* 1T-hafnium disulfide (P-3m1), sheet, 1 layer: HSE06@PBE calculated VBM–CBM gap 2.13 eV [experiment: bulk HfS2 (P-3m1): band gap = 1.7 eV]
* tetragonal LiAlO<sub>2</sub> (lithium aluminum oxide) (P4<sub>1</sub>2<sub>1</sub>2), (001) surface plane, 6.3 Å film: HSE06@PBE calculated VBM–CBM gap 5.46 eV
* rhombohedral indium monoselenide, sheet, 3 layers: PBE0@PBE calculated VBM–CBM gap 1.89 eV [experiment: InSe (gamma, layered, R3m): optical gap = 1.9 eV (few layers, 2 layers, photoluminescence)]
* rhombohedral ordered InTe<sub>0.5</sub>Se<sub>0.5</sub> (R3m), sheet, 1 layer: r2SCAN+D3(BJ) calculated VBM–CBM gap 1.55 eV